Simulation summary

Crystal  Space group  Functional  Volume [Å³ per atom]  experiment
tetragonal SrPd2SnSb  P4/nmm  DFT (r2SCAN)  23.1  -
hexagonal NpHBr2  P63/mmc  r2SCAN+rVV10  23.7  -
rhombohedral Sc12NbC7  R-3  DFT (r2SCAN)  16.5  -
orthorhombic TiTaAl  Pnma  DFT (r2SCAN)  16.8  -
C15 GdFe2  -  DFT (r2SCAN)  16.8  -
trigonal RbNi2Te3  P-3m1  r2SCAN+rVV10  28.6  -
NiRhPtGe  Fmmm  DFT (r2SCAN)  13.4  -
La3Pd4Zn7  C2/m  DFT (r2SCAN)  19.1  -
orthorhombic La4NiCu3  Pmm2  DFT (r2SCAN)  24.4  -
orthorhombic Sr3Mg4Pt4  Immm  DFT (r2SCAN)  22.8  -
monoclinic Sr2Ca2MnFe3O12  Pm  r2SCAN+U  11.0  -
K2Cu2HfTe4  C2/m  r2SCAN+rVV10  27.7  -
SrSn(PO4)2  P-3  DFT (r2SCAN)  12.8  SrSn(PO4)2 (C2/c): volume 13.23 Å³/atom (293 K, diffraction)
monoclinic Ba3Ga2Bi4  C2/c  r2SCAN+rVV10  37.7  -
Sr3BiGaO6  P21/c  DFT (r2SCAN)  15.4  -
orthorhombic Ba2In2O5  Pmm2  DFT (r2SCAN)  16.8  Ba2In2O5 (Ima2): volume 16.97 Å³/atom (diffraction)
orthorhombic Ba2ZnSbS5  Cmc21  r2SCAN+rVV10  25.3  -
ScMg2TiCu4  P4/mmm  DFT (r2SCAN)  15.2  -
tetragonal NbPt  P4/mmm  DFT (r2SCAN)  16.1  -
tetragonal Ta3W4  I4/mmm  DFT (r2SCAN)  16.7  -
Ho3Co4Ge13  Pm-3n  DFT (r2SCAN)  16.5  -
monoclinic RbMg(CO3)2  C2/c  DFT (r2SCAN)  13.3  -
orthorhombic LiC4PN4F2  Pbcm  DFT (r2SCAN)  16.4  -
LiNpSn2Br8  P2/m  r2SCAN+U  34.1  -